Simulation summary

- CaFe3Ti4O12 (space group Im-3), double counting: fixed, bands: pbesol, kelvin: 600, wavelength: 633: PBEsol+DMFT at 600 K with no U on the anions and a fixed double counting, paramagnetic, at long wavelengths DMFT refractive index n in the long-wavelength limit 2.694
- LuHgIn(10-13) surface (space group P6_3mc): PBEsol γ_surf 1.13 J/m2
- YSc3O6 (space group P21/m): HSE06 calculated smallest direct gap 4.27 eV
- zinc orthosilicate phase II: r²SCAN+rVV10 modulus of rigidity 44 GPa, Young's modulus E 122 GPa
- Ba3ZrRu2O9(11-23) surface (space group P6_3/mmc): r2SCAN γ_surf 1.30 J/m2
- α-anhydrous magnesium sulfate(011) surface: r²SCAN+rVV10 γ_surf 0.77 J/m2
- C2A (Ca2Al2O5) (space group Ima2): the Bethe-Salpeter equation for an X-ray absorption spectrum (on r²SCAN's bands) (remark: at one of O's 3 sites) X-ray absorption cross section at the first maximum of the oxygen K edge from the Bethe–Salpeter equation 1.74 Mb
- dichromium pentafluoride (Cr2F5) (space group C2/c): r2SCAN mean atomic volume 12.8 Å³ per atom [experiment: volume 12.87 Å³/atom (diffraction)]
- half-Heusler MgPdSb(311) surface: PBEsol γ_surf 1.11 J/m2
- K2BeSnTe4 (space group I-42m): PBE0 calculated bandgap 2.16 eV
- MgZnO2 (space group P3m1): r2SCAN lattice thermal conductivity along the most conductive direction at 300 K (BTE, r2SCAN) 51.44 W/(m·K)
- antiperovskite La3InO (space group Pm-3m), (221) surface: r²SCAN+rVV10 γ_surf 1.23 J/m2